Heusler ZrNi2In in Fm-3m
functional: DFT (PBEsol)
lattice constant a: 6.231 Å
mass density: 8.878 g cm⁻³
mean nearest-neighbour distance: 2.698 Å
measured: a = 6.288 Å

AgAl in P63/mmc
functional: DFT (PBEsol)
lattice constant a: 2.917 Å
unit-cell edge length c: 8.807 Å
mass density: 6.901 g cm⁻³
mean nearest-neighbour distance: 2.772 Å